Calculated properties

With r2SCAN, we obtain for A15 Mo3Si [Pm-3n] a compression modulus of 265 GPa.
With PBE, we obtain for BaSrTi2O6 [Amm2] (-1.5% biaxial strain in the (001) plane) an atomic volume of 13.2 Å^3/atom.
With PBE, we obtain for cubic BaZrO3 [Pm-3m] (started as P4mm) a relative energy vs. the Pm-3m polymorph of 0.00 meV per atom.
In the lab, C (Fd-3m) shows a volume of 5.67 Å³/atom (323 K, diffraction). With GFN1-xTB (tight binding), we obtain for C [Fd-3m] an atomic volume of 5.6 Å^3/atom.